Computed values

Within DFT-r2SCAN, ordered Sn₀.₅Ge₀.₂₅Si₀.₂₅ [P4̄m2] (uniaxial [110] strain of +1%, laterally clamped) is found to have a computed band gap of 0.17 eV.
Within PBE+D3(BJ), TiSn₂S₄Se₂ [P3m1] (remark: doubtful: the gap is so narrow that the bands may be crossed or inverted) is found to have a computed band gap of 0.14 eV.
Within GW (G0W0@PBE), HfZr₂O₆ [P3̄m1] (at a pressure of 2 GPa) is found to have a computed band gap of 4.86 eV.
TaVO₅ [I4mm] (at a pressure of 4 GPa) was studied in DFT-PBEsol, where its computed band gap equals 0.15 eV.
Ir7Ni [C2/m] (-1.2% biaxial strain in the (100) plane) was studied in DFT-PBE, where its computed band gap equals 0.00 eV.
Within HSE06@PBE, ordered Ga₀.₂₅Al₀.₇₅P₀.₇₅As₀.₂₅ [Cm] (biaxially strained by +2% in the (001) plane) is found to have a computed band gap of 1.95 eV.
Mg2CdZn2O5 [R3m] was studied in DFT-PBE, where its computed band gap equals 0.70 eV.
CuPt-ordered InP₀.₅As₀.₅ [R3m] was studied in HSE03, where its computed band gap equals 0.68 eV.
Within DFT-r2SCAN, ZrNi₆Si₆ [P6/mmm] (uniaxial [0001] strain of +1.5%, laterally clamped) is found to have a computed band gap of 0.00 eV.
BaZnOS [Cmcm] was studied in PBEsol+U, where its computed band gap equals 2.24 eV. Experiment gives it a band gap of 3.9 eV (powder, diffuse reflectance).
Within DFT-HSE06, LaInO₃ [P3m1] is found to have a computed band gap of 3.12 eV.
Within PBE0, ordered Ba₀.₅Sr₀.₅TiO₃ [Cm] (biaxially strained by +4.5% in the (001) plane) is found to have a computed band gap of 4.74 eV. When Ba0.5Sr0.5TiO3 (alloy, Pm-3m) is measured, the optical gap is 3.05 eV (film, spin-coated at 5500 rpm on Si, annealed at 850 C, Tauc plot from reflectance).
SrAgNiAs₂ [I4̄m2] was studied in DFT-PBEsol, where its computed band gap equals 0.00 eV.
CdZn₅S₆ [P3m1] was studied in PBEsol0, where its computed band gap equals 3.59 eV.
Within DFT-PBE, LaLuF₆ [P2/m] (uniaxial [010] strain of +2.4%, laterally clamped) (remark: doubtful) is found to have a computed band gap of 6.38 eV.
Au₄O₃S₃ [C2] (biaxially strained by +3% in the (001) plane) was studied in DFT (LDA) (remark: doubtful: the gap is so narrow that the bands may be crossed or inverted), where its computed band gap equals 0.14 eV.
Within HSE03, ordered GaP₀.₅As₀.₅ [P3m1] is found to have a computed band gap of 1.39 eV. In experiments on GaP0.5As0.5 (alloy, F-43m), the band gap is 2.05 eV.
Within HSE06@PBE, ordered ZrS₁.₅Se₀.₅ [P3̄m1] is found to have a computed band gap of 1.26 eV.
Within DFT-PBEsol, Nb₃CN₂ [C2/m] (biaxially strained by -1.5% in the (001) plane) is found to have a computed band gap of 0.00 eV.
zincblende Si₀.₅Ge₀.₅ was studied in GFN1-xTB (tight binding), where its computed band gap equals 0.34 eV. In experiments on Si0.5Ge0.5 (alloy, amorphous), the optical gap is 1.43 eV (film, hydrogenated a-Si,Ge:H, about 50 at.% Ge, magnetron sputtered, Tauc plot).
KNbO₃ [Amm2] (strained +1.5% in shear between [001] and [010]) was studied in PBE0@PBE, where its computed band gap equals 4.66 eV.
marcasite-type RuSb₂ was studied in DFT-PBE (remark: doubtful: the gap is so narrow that the bands may be crossed or inverted), where its computed band gap equals 0.03 eV. Experiment gives it a band gap of 0.3 eV (powder, 300 K, thermal activation of conductivity).
Within r2SCAN+SOC, YRu₂P₂ [I4/mmm] (+1% strain applied along the [001] axis) is found to have a computed band gap of 0.00 eV.
Within DFT-r2SCAN, Ta₄WZr₂C₇ [Cm] (in the unit cell of Ta₄WTi₂C₇) is found to have a computed band gap of 0.00 eV.
Within r2SCAN+D3(BJ), SnBr₄ [P2₁/c] (at a pressure of 6 GPa) is found to have a computed band gap of 2.49 eV.
cubic perovskite CaSnO₃ was studied in DFT-PBE (remark: doubtful), where its computed band gap equals 1.40 eV. As measured, CaSnO3 (Pnma) has a band gap of 4.4 eV (powder, diffuse reflectance).
Within DFT (LDA), SnSi7 [Pmm2] is found to have a computed band gap of 0.28 eV.
Within PBE0@PBE, MgHgZnS₃ [P3m1] (in the unit cell of CdHgZnS₃) is found to have a computed band gap of 2.53 eV.
Within DFT (LDA), 1T-TaSe2 [P-3m1] (-4.5% biaxial strain in the (0001) plane, other dimensions held) is found to have a computed band gap of 0.00 eV. Experimentally, unstrained TaSe2 (phase not stated) has a band gap of 0 eV (a metal, no gap).
rocksalt ZrN [Fm3̄m] (biaxially strained by +0.8% in the (001) plane) was studied in WC, where its computed band gap equals 0.00 eV. When unstrained ZrN (NaCl type, Fm-3m) is measured, the band gap is 0 eV (a metal, no gap).
Within HSE06@PBE, ordered In₀.₅GaAl₀.₅O₃ [Cm] (biaxially strained by -0.8% in the (001) plane) is found to have a computed band gap of 4.12 eV.
zincblende HfC (-1.5% strain applied along the [001] axis) was studied in HSE06@PBE, where its computed band gap equals 0.91 eV.